HfSiO4 (I41/amd) by r2SCAN0 (remark: without LO-TO splitting) -> top zone-centre optical mode 1055 cm-1 [measured: highest zone-centre phonon = 1022 cm⁻¹ (powder, Raman spectroscopy)]
GeAs4Te7 (P-3m1) by r2SCAN+D4 -> lowest optical phonon frequency at Γ -60 cm-1, max. Gamma-point phonon frequency (incl. LO/TO splitting) 203 cm-1
V8O (P42/mnm) by r2SCAN, Reuss's bound at 300 K -> r2SCAN-calculated K_Reuss at 300 K 204.0 GPa
Ti4Al2CN (P-3m1) by DFT (r2SCAN) -> ρ 4.19 g/cc, signed distance to the hull of all other phases (positive above) 4 meV atom⁻¹, atomization energy per atom 5.82 eV/atom, DOS at EF 0.51 per eV per atom [measured: Ti2AlC0.5N0.5 (alloy, hexagonal, P63/mmc): density = 4.2 g/cm³ (polycrystal, experimental density)]
Ni2TiO4 (Fd-3m), (100) facet by DFT (r2SCAN) -> valence band maximum below the vacuum level 6.55 eV
Sr2BiVO6 (Cmc21) by r2SCAN+U -> static k value 11.6
Sc3AuN (Imma), temperature: 300, grain: 20, mass of: Au, mass: 45.0 by Boltzmann equation in r2SCAN, with Au's mass set to 45 (remark: without scattering by electrons; metallic, and in good metals electrons carry most of the heat; the lattice part leaves out scattering by electrons, so may be too high) -> κL along b at 300 K (r2SCAN, phonon BTE, modified mass for one element) 7.26 W/(m·K), r²SCAN Boltzmann transport lattice thermal conductivity κ_lat along c at 300 K with an artificial mass for one element 7.69 W/(m·K), orientationally averaged lattice thermal conductivity κ_lat with boundary scattering in 20 nm grains and the mass of one element changed (r²SCAN-BTE, T = 300 K) 3.91 W/(m·K)
Nb3SBr4Cl3 (P3m1) by r2SCAN+rVV10 -> G 19 GPa, modulus of elasticity in tension 47 GPa
Cu2MgSnTe4 (I-42m) by r2SCAN+rVV10 -> κ_lat along the a axis at 300 K from the phonon Boltzmann equation in r2SCAN 6.46 W/(m·K), b-axis lattice thermal conductivity at 300 K from the Boltzmann transport equation with r2SCAN 6.46 W/(m·K), κL along c at 300 K (r2SCAN-BTE) 5.08 W/(m·K), phonon mean free path at which the normalized cumulative κL reaches 0.5 (BTE with r2SCAN, T = 300 K) 109.2 nm, r2SCAN-BTE orientationally averaged lattice thermal conductivity at 300 K in the isotopically pure limit 6.11 W/(m·K), relative weight of four-phonon processes in the scattering of heat-conducting phonons at 300 K (r2SCAN Boltzmann transport) 17.9 %
Ca8MnFe2N8 (C2/m) by DFT (r2SCAN) -> middle principal plasma frequency normalised by the highest 0.99, solar absorptance αs (flat surface) 77 %, T_vis (daylight, 10 nm thick film) 72 %, localized surface plasmon resonance quality factor −ε1/ε2 at 633 nm 0.00, spectral reflectance at 633 nm 19 %, ΔR between polarizations at 633 nm 8 points
Ba5Pa3O12 (P2_1/c) by DFT (r2SCAN) -> volume per atom 18.1 Å³/atom
La3CSb (P63/mmc), (21-30) surface by DFT (r2SCAN) -> E_vac − EF 2.85 eV